We ran DFT (PBEsol) on Co2PCl (P3m1) and found that its V/N is 14.0 Å³/atom.

We ran MACE-MPA-0+D3(BJ) (machine-learned potential) on hexagonal Ga2TeSe (P-6m2) (ε_[1-100] = -3%, uniaxial) and found that its V/N is 26.5 Å³/atom.

We ran PET-OMAD-S (machine-learned potential) on Cu6AlGa (Pmm2) and found that its V/N is 12.0 Å³/atom.

We ran DFT (PBEsol) on CuTlF4 (Cmmm) (at 1 GPa) and found that its V/N is 14.1 Å³/atom.

We ran PBE+U on monoclinic CrV3Na3O8 (C2/m) and found that its V/N is 11.5 Å³/atom.

We ran MACE-MPA-0+D3(BJ) (machine-learned potential) on MgPbHfTiO6 (F-43m) and found that its V/N is 12.7 Å³/atom.

We ran PET-MAD-S 1.6 (machine-learned potential) on monoclinic AlGaIn4P6 (Pm) (ε_[100] = -3%, uniaxial) and found that its V/N is 23.5 Å³/atom.

When trigonal AlIn2N2As (P3m1) is calculated with DFT-LDA, the V/N is 16.7 Å³/atom.

We ran vdW-DF-C09 on CrVS4 (P-6m2) and found that its V/N is 15.9 Å³/atom.

We ran DFT (PBEsol) on rhombohedral Fe3Mn (R-3m) and found that its V/N is 10.7 Å³/atom.

When tetragonal Fe (iron) (I4/mmm) is calculated with DFT (PBE), the V/N is 10.8 Å³/atom. When Fe (Im-3m) is measured, the volume is 11.64 Å³/atom (10 K, diffraction).

When tetragonal rutile tin dioxide is calculated with LAK, the V/N is 12.2 Å³/atom. Experimentally, SnO2 (P42/mnm) has a volume of 11.91 Å³/atom (diffraction).